Task: estimate the PBEsol result for trigonal InPO4 (indium phosphate) (P3121, trigonal) (+3% shear deformation between [1-100] and [11-20]).
Answer: theoretical min. direct gap 3.244 eV

Task: estimate the r2SCAN result for triclinic SnGeSi2O8 (P1, triclinic) ((001)-plane biaxial strain: +1.5%).
Answer: lattice parameter a 5.203 Å, lattice constant b 5.286 Å, unit-cell edge length c 9.052 Å, density 3.040 g cm⁻³, mean nearest-neighbour distance 1.687 Å and minimum first-shell distance around Ge 1.739 Å

Q: What does PBE0@PBE give for a nanosheet of In4Ga2Se5S (under an in-plane biaxial strain of -0.75%)?
A: The theoretical E_g is 3.33 eV.

Q: What does PBEsol give for trigonal Mo2IrCo (P3m1, trigonal) ((0001)-plane biaxial strain: +0.5%)?
A: The magnetic moment per atom is 0.15 μ_B/atom.

Task: estimate the LDA+U result for Mg3NiO4 (Pm-3m) (remark: not the ground state; doubtful).
Answer: magnetic moment per atom 0.25 μ_B/atom

Task: estimate the PBE result for wurtzite gallium phosphide (P63mc, hexagonal).
Answer: volume per atom 20.9 Å³ per atom
Experimentally, GaP (F-43m) has a volume of 20.24 Å³/atom (diffraction).

Task: estimate the LDA result for monoclinic W4S5Se3 (Cm, monoclinic) (ordered, space group Cm, 55% unlike pairs).
Answer: theoretical E_g 0.85 eV

Task: estimate the PBEsol result for monoclinic PtHgO2 (P21/c, monoclinic).
Answer: volume per atom 14.9 Å³ per atom

Task: estimate the PBEsol result for orthorhombic BAl3As4 (Amm2, orthorhombic) ((100)-plane biaxial strain: +3%) (remark: doubtful: the gap is so narrow that the bands may be crossed or inverted).
Answer: theoretical min. direct gap 0.106 eV

Task: estimate the HSE06@PBE result for a nanosheet of WSSe (under an in-plane biaxial strain of +2.4%) (remark: doubtful).
Answer: ionization potential 5.94 eV

Task: estimate the r2SCAN result for orthorhombic Al8P7As (Pmm2, orthorhombic) (ε_[010] = +2%, uniaxial).
Answer: m_h* (harmonic average over directions) 0.353 m_0

Task: estimate the GW (G0W0@PBE) result for α-quartz germania (P3121, trigonal).
Answer: theoretical E_g 5.97 eV
Experimentally, it has a band gap of 6.6 eV (hexagonal, quartz type).

Task: estimate the rev-vdW-DF2 result for monoclinic Fe2CoPd2Ni3 (C2/m, monoclinic).
Answer: mean density of states in a window of roughly ±0.2 eV centred on E_F 0.755 states/eV per atom, spin polarization near E_F -62.88 % and largest on-site spin moment 2.873 Bohr magnetons

Q: What does r2SCAN give for monoclinic TiGeSiO6 (P2, monoclinic) ((001)-plane biaxial strain: -3%, cell clamped out of plane) (remark: doubtful)?
A: The m_h* (harmonic average over directions) is 2.541 m_0 and the E_strain is 23.51 meV/atom.

Q: What does rev-vdW-DF2 give for hexagonal ZrWSn2S4 (P-6m2, hexagonal) ((0001)-plane biaxial strain: +2.25%)?
A: The mean density of states in a window of roughly ±0.2 eV centred on E_F is 0.378 states/eV per atom, the E_strain is 11.34 meV/atom and the average in-plane stress (tensile positive) is 3.618 GPa.

Task: estimate the LDA result for In3NPAs (P3m1).
Answer: formation energy per atom -0.07 eV per atom

Q: What does PBE give for VMn2Si2P10 (C2/c)?
A: The largest on-site spin moment is 0.890 Bohr magnetons.

Task: estimate the SevenNet-l3i5 (machine-learned potential) result for orthorhombic IrWO5 (Amm2, orthorhombic).
Answer: volume per atom 13.5 Å³ per atom

Task: estimate the PBEsol result for rhombohedral Mo6NiSe8 (R-3, rhombohedral).
Answer: volume per atom 18.9 Å³ per atom

Task: estimate the r2SCAN+rVV10 result for orthorhombic Sn3SiO8 (Pmmm, orthorhombic) ((010)-plane biaxial strain: -2%).
Answer: m_h* (harmonic average over directions) 1.740 m_0

Task: estimate the PBE result for hexagonal La2Ni8GaCu (P-6m2, hexagonal).
Answer: theoretical E_g 0.00 eV

Q: What does PBEsol give for SrNbO3 (P4/mbm)?
A: The density is 5.903 g cm⁻³, the mean nearest-neighbour distance is 2.145 Å, the lattice parameter a is 5.652 Å, the unit-cell edge length c is 4.025 Å and the average nearest-neighbor distance at the 6-coordinate Nb site is 2.012 Å.

Task: estimate the PBE result for half-Heusler DyPtBi (remark: not the ground state).
Answer: mean density of states in a window of roughly ±0.2 eV centred on E_F 2.689 states/eV per atom, average Fermi velocity 0.581 10⁵ m/s, spin polarization near E_F -91.27 % and largest on-site spin moment 4.666 Bohr magnetons

Q: What does MACE-MPA-0 (machine-learned potential) give for rhombohedral HgGeSb2 (R3m, rhombohedral) (ε_[0001] = +0.8%, uniaxial)?
A: The E_strain is 0.233 meV/atom and the σ (uniaxial, tension positive) is 0.282 GPa.

Q: What does PBEsol give for monoclinic NiCuSe2S2 (P2/m, monoclinic) (+1.5% strain along the [001] axis, no transverse cell relaxation)?
A: The mean nearest-neighbour distance is 2.303 Å, the minimum first-shell distance around S is 2.107 Å and the longest S–X distance (X = first-shell neighbor) is 2.501 Å.

Task: estimate the RPBE result for orthorhombic Pb2ZrTiO6 (PZT 50/50) (Pmm2, orthorhombic) (remark: doubtful).
Answer: m_h* (harmonic average over directions) 0.535 m_0

Q: What does r2SCAN give for orthorhombic sodium hydroxide ((001)-plane biaxial strain: +4.5%, cell clamped out of plane)?
A: The m_e* is 0.53 m_0.

Q: What does PBEsol give for Na2LuAgI6 (Fm-3m)?
A: The m_e* is 0.33 m_0.

Task: estimate the PET-OMat-S (machine-learned potential) result for trigonal HfSi3C4 (P3m1, trigonal).
Answer: Hill shear modulus 61.26 GPa, polycrystalline Young's modulus (Hill) 164.9 GPa, second-order elastic constant C11 365.1 GPa, second-order elastic constant C12 86.79 GPa, second-order elastic constant C13 73.17 GPa and second-order elastic constant C33 411.6 GPa

Q: What does PET-MAD-S 1.6 (machine-learned potential) give for tetragonal Ag2CaNI (P4/mmm, tetragonal)?
A: The formation energy per atom is -0.33 eV per atom.

Q: What does r2SCAN+rVV10 give for orthorhombic HfTi2NbN4 (Pmm2, orthorhombic) (under 6 GPa pressure)?
A: The mean density of states in a window of roughly ±0.2 eV centred on E_F is 0.376 states/eV per atom.

Q: What does GLLB-SC give for rhombohedral InScO3 (R3c, rhombohedral) (under 10 GPa pressure)?
A: The theoretical E_g is 5.59 eV.